Computed values

Within PBEsol, tetragonal intermetallic LaAg₂Al₂ in I4/mmm (+2% [110] uniaxial strain) is found to have a density of states within about 0.2 eV of the Fermi energy of 0.610 states/eV per atom, an elastic strain energy of 1.546 meV per atom and an axial stress under uniaxial loading (tensile positive) of 1.244 GPa.
Within HSE12, rhombohedral rubidium platinum fluoride RbPtF₆ in R-3m (remark: doubtful: the cell's symmetry or starting geometry may have kept it from a lower structure) is found to have a density of states within about 0.2 eV of the Fermi energy of 0.745 states/eV per atom.
Within LDA, full-Heusler Fe₂SnTi (sheared by +3.6% between the [001] and [110] axes) is found to have a density of states within about 0.2 eV of the Fermi energy of 0.233 states/eV per atom, a Fermi velocity averaged over the Fermi surface of 1.585 10⁵ m/s, an elastic strain energy of 6.290 meV per atom and a τ of 4.339 GPa.
tetragonal BaFScSi in P4/nmm ((100) plane strained biaxially by +0.75%) was studied in r2SCAN, where its min. optical phonon freq. at Γ (imag. as negative) equals 59.01 cm-1.
Mg4SeTe3 in R3m was studied in LDA (remark: doubtful: it includes the strain energy of another functional's geometry), where its formation energy equals -0.92 eV per atom.
NiAl4 in I4/mmm was studied in PBEsol+DMFT, where its theoretical band-gap energy equals 0.00 eV.
Within SevenNet-l3i5 (machine-learned potential), MoRu3Si4 in R3 is found to have a V/N of 13.6 Å³ per atom.
As measured, ZrP (Fm-3m) has a volume of 18.30 Å³/atom (diffraction). Within PBEsol, ZrP in Fm-3m is found to have a V/N of 17.9 Å³ per atom.
rhombohedral ordered Zr₀.₅Hf₀.₅N in R-3m was studied in PET-OMAD-S (machine-learned potential), where its formation energy equals -1.97 eV per atom.
Within PBEsol, CaSr5As4 in P-3m1 is found to have an elastic stiffness constant C13 of 29.32 GPa, an elastic stiffness constant C33 of 36.50 GPa, an elastic stiffness constant C44 of 28.55 GPa, a ν (Hill average) of 0.305, a polycrystalline longitudinal sound velocity of 3.755 km/s and a transverse elastic wave velocity in the polycrystal of 1.990 km/s.
Within LAK, trigonal MoSe₂Te₂V in P3m1 (remark: doubtful: it includes the strain energy of another functional's geometry) is found to have a formation energy of -0.46 eV per atom.
tetragonal Cd₆SeTe₅ in P-4m2 was studied in r2SCAN, where its directional harmonic mean hole mass ⟨1/m_h*⟩⁻¹ equals 0.227 m_0.
LuWO4 in P2/c (+2.4% biaxial strain in the (010) plane, other dimensions held) was studied in HSE06, where its density of states within about 0.4 eV of the Fermi energy equals 0.229 states/eV per atom, its elastic strain energy equals 16.97 meV per atom and its mean in-plane stress (negative in compression) equals 8.975 GPa.
tetragonal intermetallic ZnNbPt₂ in P4/mmm was studied in PBEsol (remark: without LO-TO splitting), where its top zone-centre optical mode equals 234 cm-1.
Within PET-OMat-S (machine-learned potential), CrCo8 in I4/mmm is found to have a formation energy of 0.05 eV per atom.
Within HSE06, orthorhombic Al₃PSb₂ in Imm2 is found to have a theoretical smallest direct gap of 1.476 eV.
TiNbP2 in P-3m1 was studied in HSE06, where its density of states within about 0.2 eV of the Fermi energy equals 0.551 states/eV per atom, its Fermi velocity averaged over the Fermi surface equals 3.875 10⁵ m/s, its G_VRH equals 108.7 GPa, its modulus of elasticity (Hill average) equals 269.4 GPa, its elastic stiffness constant C11 equals 252.8 GPa and its elastic stiffness constant C12 equals 75.00 GPa.
Within BLYP, orthorhombic intermetallic RhNiAg₄ in Pmmm (at the lattice parameters of RhPdAg₄) (remark: doubtful) is found to have a spin polarization around the Fermi energy of -21.79 %.
Measurements on unstrained Ag3Sb (phase not stated) find a band gap of 0 eV (metallic, no gap). Within HSE06, Ag3Sb in Pmmn (+0.75% biaxial strain in the (010) plane) is found to have a theoretical band-gap energy of 0.00 eV.
InGa2Al3As6 in P3m1 was studied in GFN1-xTB (tight binding), where its V/N equals 22.9 Å³ per atom.
Within LDA, trigonal As₃B₂Ga₄Sb₃ in P3m1 is found to have a formation energy of 0.20 eV per atom.
In experiments on unstrained ZnS (8-layer polytype, P63mc), the volume is 19.71 Å³/atom (diffraction). Within r2SCAN+rVV10, trigonal zinc sulphide in P3m1 ((11-20) plane strained biaxially by -2%) is found to have a V/N of 18.9 Å³ per atom.
Within r2SCAN+D3(BJ), HfTeSe2S2 in P-1 is found to have a V/N of 25.2 Å³ per atom.
tetragonal ordered Mg₀.₅Hg₀.₅S in P-4m2 was studied in r2SCAN, where its V/N equals 24.3 Å³ per atom.
Within r2SCAN, tetragonal ordered GaP₀.₂₅As₀.₇₅ in P-4m2 is found to have a V/N of 22.1 Å³ per atom.
orthorhombic Au₂GeTe₃ in Imm2 was studied in LDA (remark: doubtful: it includes the strain energy of another functional's geometry), where its formation energy equals 0.01 eV per atom.
hexagonal intermetallic Au₃Zn in P-6m2 was studied in rMS-RPBEl, where its formation energy equals -0.10 eV per atom.
Within r2SCAN, CaLaPdAu in F-43m is found to have an a-axis length of 7.292 angstrom, a ρ_calc of 8.262 g/cm^3 and an average nearest-neighbor distance of 3.158 angstrom.
Within PET-OMat-S (machine-learned potential), MgNiPdAl in I4/mmm is found to have a V/N of 14.3 Å³ per atom.
orthorhombic As₅In₆P in C222 was studied in r2SCAN (remark: doubtful: the gap is so narrow that the bands may be inverted), where its average electron effective mass equals 0.02 m_0.
Within SCAN+rVV10, orthorhombic intermetallic Rh₆GaSn in Cmmm is found to have a V/N of 14.2 Å³ per atom.
NaTl2GaF6 in P-3m1 was studied in r2SCAN, where its static relative permittivity equals 14.1.